{"compound": "rock salt rubidium hydride", "space_group": "Fm-3m, no. 225", "method": "HSE06", "theoretical band gap Eg [eV]": 3.90, "experiment": "band gap 4.91 eV (powder, optical transmission)"}
{"compound": "HfTaMo", "space_group": "I4mm, no. 107", "method": "r2SCAN", "theoretical band gap Eg [eV]": 0.00}
{"compound": "Cs6Na2Pb", "space_group": "Fm-3m", "method": "HSE06", "theoretical band gap Eg [eV]": 0.00}
{"compound": "YAgSn2", "space_group": "P4/mmm", "method": "r2SCAN", "theoretical band gap Eg [eV]": 0.00}
{"compound": "Li2MgZn", "space_group": "F-43m", "method": "r2SCAN", "theoretical band gap Eg [eV]": 0.00}
{"compound": "Ba₃O₂(O₂)", "space_group": "Imm2, no. 44", "method": "HSE06", "theoretical band gap Eg [eV]": 3.96}
{"compound": "Rb4ZnSbCl3", "space_group": "P4/nmm", "method": "HSE06", "theoretical band gap Eg [eV]": 0.00}
{"compound": "AgNO₃ (silver nitrate)", "space_group": "R3c, no. 161", "method": "HSE06", "theoretical band gap Eg [eV]": 3.57}
{"compound": "Ra₂IF₃", "space_group": "P-3m1, no. 164", "method": "HSE06", "theoretical band gap Eg [eV]": 5.55}
{"compound": "Ag₂SiP₂", "space_group": "I-42d, no. 122", "method": "DD-r2SCANH with spin-orbit coupling", "theoretical band gap Eg [eV]": 0.61}
{"compound": "FeOCl-type titanium nitride iodide", "method": "rev-vdW-DF2", "theoretical band gap Eg [eV]": 0.00}
{"compound": "TiGeTe6", "space_group": "C2/m", "method": "r2SCAN+rVV10", "theoretical band gap Eg [eV]": 0.00}
{"compound": "NaVWO₆", "space_group": "R3, no. 146", "method": "HSE06", "theoretical band gap Eg [eV]": 3.45}
{"compound": "NaICl4", "space_group": "I4/mcm", "method": "HSE06", "theoretical band gap Eg [eV]": 3.21}
{"compound": "Ca2TiGeO6", "space_group": "P21/m", "method": "HSE06", "theoretical band gap Eg [eV]": 4.56}
{"compound": "Nb₃ReCo₂", "space_group": "P4/mmm, no. 123", "method": "r2SCAN", "theoretical band gap Eg [eV]": 0.00}
{"compound": "Ca₆SiN₂Se", "space_group": "P4/mmm, no. 123", "method": "HSE06", "theoretical band gap Eg [eV]": 0.97}
{"compound": "SrSiP₂", "space_group": "I-42d, no. 122", "method": "HSE06", "theoretical band gap Eg [eV]": 1.82}
{"compound": "RbEuS₄", "space_group": "P4/nbm, no. 125", "method": "r2SCAN+rVV10", "theoretical band gap Eg [eV]": 0.00}
{"compound": "NaSnAs", "space_group": "P63mc", "method": "r2SCAN", "theoretical band gap Eg [eV]": 0.54, "experiment": "band gap 0.65 eV (powder, diffuse reflectance)"}
{"compound": "ZrSn₆F₁₆", "space_group": "C2/c, no. 15", "method": "HSE06", "theoretical band gap Eg [eV]": 5.00}
{"compound": "K16Si7O12", "space_group": "P-43n", "method": "HSE06", "theoretical band gap Eg [eV]": 3.55}
{"compound": "SbSBr (antimony sulfobromide)", "space_group": "C2/m, no. 12", "method": "HSE06+D3", "theoretical band gap Eg [eV]": 2.07, "experiment": "SbSBr (Pnma): band gap 2.2 eV"}
{"compound": "Li₅AgSi₂", "space_group": "P-4m2, no. 115", "method": "r2SCAN", "theoretical band gap Eg [eV]": 0.00}